Simulation summary

| crystal | space group | case | method | remark | result | observed |
|---|---|---|---|---|---|---|
| B20 CoGe | P213 | (001) surface, 11.6 Å film | GGA-PBE | - | work function 4.50 eV | - |
| monoclinic CoNiGeSi | P2₁/m, monoclinic | - | GGA-PBE | - | shortest distance between two atoms 2.254 Å | - |
| cubic Y₄BiSb₃ | Pm-3m, cubic | - | AM05 | - | calculated band gap 0.00 eV | - |
| HfGe2SiO8 | Pmmm | Ga substituting for Ge (site 1 of 2), 1 in 6 | GGA-PBE | - | lattice constant a 2.948 Å; lattice constant b 6.358 Å; lattice constant c 6.546 Å; mean distance from the doped site to its 6 nearest neighbours 2.021 Å; change in volume per atom 0.855 % | - |
| orthorhombic ordered W₀.₅Mo₀.₅Se₂ | Pmmn, orthorhombic | 2D slab, thickness 1 layer | optB88-vdW | - | calculated band gap 1.53 eV | W0.5Mo0.5Se2 (monolayer, P63/mmc): optical gap 1.57 eV (monolayer, 300 K, photoluminescence) |
| trigonal Mg₂CdZnO₄ | P3m1, trigonal | (11-20)-oriented surface, film thickness 8.3 Å | r2SCAN meta-GGA | - | ionization potential 5.77 eV | - |
| α-trisilicon tetranitride | P31c, trigonal | Bi-on-Si substitution (site 2 of 2), 1 of 12 replaced | DFT-LDA | doubtful: it includes the strain energy of another functional's geometry | substitution energy 8.60 eV | - |
| Ti3CN2 | P-3m1 | (10-10) surface, 5.2 Å film | GGA-PBEsol | - | work function 3.88 eV | - |
| rhombohedral NaInF₄ | R-3m, rhombohedral | - | HSE06@PBE | - | calculated widest gap near the Fermi level 6.314 eV; calculated gap between filled and empty levels 6.314 eV | - |
| tetragonal Rb₃TaO₈ | I-42m, tetragonal | neutral Rb vacancy (12-fold site), relative to the pure elements, supercell of 24 atoms | DFT-LDA | - | defect formation energy 4.46 eV | - |
| Sn2SiGeO8 | P1 | - | GGA-PBE | doubtful | mean distance from Ge to its 4 nearest neighbours 1.762 Å | - |
| α-gallium sesquioxide | - | (0001)-oriented surface, film thickness 6.8 Å | PBE+D3 | - | calculated smallest direct gap 2.909 eV | bulk Ga2O3 (α (corundum), R-3c): smallest direct gap 5.3 eV |
| monoclinic Hf₂ZrMoC₄ | C2/m, monoclinic | (010)-oriented surface, film thickness 4.9 Å | GGA-PBE | - | surface energy 3.13 J/m² | - |
| InSb7 | Im-3m | - | PET-OMAD-S (machine-learned potential) | - | elastic Debye temperature 156.6 K | - |
| rutile germanium(IV) oxide | P4₂/mnm, tetragonal | (001)-oriented surface, film thickness 4.4 Å | GGA-PBE | - | electron affinity 6.42 eV | - |
| orthorhombic Cu₂NiSn | Cmcm, orthorhombic | (001)-oriented surface, film thickness 8.7 Å | RPBE | doubtful: it includes the strain energy of another functional's geometry | surface energy 0.78 J/m² | - |